First-principles data

| formula | symmetry | case | theory | result | expt. |
|---|---|---|---|---|---|
| Na2MoO4 | Fd-3m | - | revPBE | ΔHf -1.99 eV/atom | formation enthalpy -1466 kJ/mol (298 K) |
| DyVO4 | I41/amd | - | PBE0 | lattice constant a 7.125 Å; length of lattice vector c 6.254 Å | a = 7.143, c = 6.313 Å (zircon) |
| sodium metasilicate | Cmc2_1 | - | PBE | lattice constant a 10.623 Å; b 6.155 Å | a = 10.43, b = 6.02, c = 4.81 Å (diffraction, on the paper's own axes) |
| Ba3V4O13 | C2/c | - | PBEsol | high-frequency relative permittivity 3.58 | - |
| argutite (germania) | - | - | B3LYP | G (polycrystalline average) 142 GPa; isotropic Young's modulus 352 GPa; isotropic Poisson's ratio 0.244; elastic stiffness coefficient c11 301 GPa; elastic stiffness coefficient c12 153 GPa; elastic stiffness coefficient c13 168 GPa | shear modulus 150 GPa (tetragonal), Young's modulus 378 GPa (tetragonal, isotropic average), Poisson's ratio 0.256 (rutile, 293 K, Hill average of single-crystal elastic constants, ultrasonic pulse), C11 337.2 GPa (single crystal, ultrasonics), C12 188.2 GPa (single crystal, ultrasonics), C13 187.4 GPa (rutile structure, 298 K) |
| orthorhombic dinickel silicide | - | - | HSEsol | volume 10.4 Å³/atom | volume 10.92 Å³/atom (diffraction) |
| Th3P4-type La3Te4 | - | - | PBEsol | volume 30.9 Å³/atom | volume 31.88 Å³/atom (diffraction) |
| BaV2O8Se | Pnma | r²SCAN-relaxed geometry | an optimally tuned hybrid with spin-orbit coupling | theoretical band gap Eg 4.07 eV | band gap 2.13 eV (powder, UV-vis diffuse reflectance) |
| rock-salt LaN | Fm-3m | - | PBE0 | volume 18.5 Å³/atom | volume 18.62 Å³/atom (diffraction) |
| Lu5Si3 | P63/mcm | - | PBEsol | ΔHf -0.74 eV/atom | - |
| disilicon dinitride oxide | Cmc2_1 | - | LAK | G (polycrystalline average) 107 GPa; isotropic Young's modulus 262 GPa; isotropic Poisson's ratio 0.225; elastic stiffness coefficient c11 345 GPa; elastic stiffness coefficient c12 98.4 GPa; elastic stiffness coefficient c13 66.8 GPa | shear modulus 90.6 GPa (polycrystal, 100% dense, ultrasonic pulse-echo overlap and resonance), Young's modulus 230 GPa (ceramic, extrapolated to zero porosity, MgO additive, ultrasonic phase comparison), Poisson's ratio 0.2 (ceramic, hot pressed with 5 wt% MgO, 99% dense) |
| Cs2HgSe2 | Pbam | - | PBEsol | theoretical minimum direct energy gap 1.92 eV | optical gap 3.0 eV (at an unstated temperature, by diffuse reflectance, on a powder) |
| hcp thulium | - | - | optB88-vdW | lattice constant a 3.527 Å; length of lattice vector c 5.466 Å | a = 3.54, c = 5.55 Å (hcp, 298 K) |
| K2Mn(SO4)2·2H2O | P-1 | - | SCAN | spin magnetic moment of Mn 4.24 Bohr magnetons | - |
| Os2CsO6 | Fd-3m | - | r2SCAN+D3 | longitudinal wave velocity vl 5.82 km/s; S-wave velocity VS 3.38 km/s; characteristic Debye temperature Θ 458 K | Debye temperature 232 K (β-pyrochlore) |
| sperrylite (platinum diarsenide) | - | - | BEEF-vdW | lattice constant a 6.104 Å | a = 5.967 Å (pyrite type, X-ray diffraction) |